compound	space group	case	theory	atomic volume [Å^3/atom]	expt.
Sn5Ni4Ge3	P-43m	+1.6% uniaxial deformation along [001]	r²SCAN	18	-
AgAlSe2	P63/mmc	-	PET-MAD-S 1.6 (machine-learned potential)	23	AgAlSe2 (I-42d): volume = 23.83 Å³/atom (diffraction)
K2MgGeO4	I-4	-	r²SCAN	15	-
AgPdHf2	Fm-3m	-	LDA	18	-